PtMoTe4 (P-6m2), +2% biaxial strain parallel to (0001) / rev-vdW-DF2 / volume: 26.0 Å³ per atom
SiSe2 (P63/mmc) / r²SCAN+D3(BJ) (remark: doubtful: it relaxed to a cell whose proportions differ from the given one's by over 8%) / volume: 21.0 Å³ per atom; vs measured: SiSe2 (Ibam): volume = 28.25 Å³/atom (diffraction)